Computed values

HSE06+D3 predicts that AuS$_{2}$Cl (C222$_{1}$) (using the AuS$_{2}$Br cell parameters) has a theoretical E$_{g}$ of 1.84 eV.
In experiments on unstrained Ca2CuO3 (Immm), the band gap is 1.7 eV (electron spectroscopy). r2SCAN gives Ca$_{2}$CuO$_{3}$ (Immm) (ε_[001] = +1.5%, uniaxial) a theoretical E$_{g}$ of 0.00 eV.
r²SCAN+D3(BJ)-ATM+SOC gives YRhC2 (Amm2) (-1% uniaxial strain along [010]) a N(E) within ~0.2 eV of E$_{F}$ of 0.178 states/eV per atom, a total energy per atom referenced to zero strain of 0.912 meV atom⁻¹ and a σ (uniaxial, tension positive) of -2.211 GPa.
r2SCAN predicts that CaCuAl (P$\bar{6}$m2) has a formation enthalpy of -0.19 eV per atom.
GAM gives Au3ZnAl2 (P4/mmm) a N(E) within ~0.2 eV of E$_{F}$ of 0.286 states/eV per atom.
HSE06 gives YAlF$_{6}$ (Fm$\bar{3}$m) a theoretical E$_{g}$ of 9.56 eV.
PBEsol gives TiIrRhPt (Pmmm) (ε_[100] = +3%, uniaxial) a V/N of 14.3 Å³/atom.
PBEsol gives LuInSe$_{2}$ (R3m) ((0001) plane strained biaxially by -1%) a lowest ω$_{opt}$(Γ) (< 0 if imaginary) of 46.13 cm⁻¹.
PBEsol predicts that AlB$_{2}$P$_{3}$ (P3m1) (under 8 GPa pressure) (remark: without LO-TO splitting) has a highest phonon wavenumber at q = 0 (without LO–TO splitting) of 775 cm⁻¹.
HSE06 predicts that Cs$_{2}$SrPbBi$_{2}$ (P$\bar{4}$m2) has a lowest ω$_{opt}$(Γ) (< 0 if imaginary) of 22.42 cm⁻¹.
Experimentally, unstrained LiH (Fm-3m) has a static permittivity of 12.9 (table mostly at 300 K). PBEsol predicts that LiH (R3m) ((0001) plane strained biaxially by -3%) has a static dielectric constant κ of 11.8.
PBEsol gives Nb$_{3}$MoRu$_{2}$ (P4/mmm) a formation enthalpy of -0.20 eV per atom.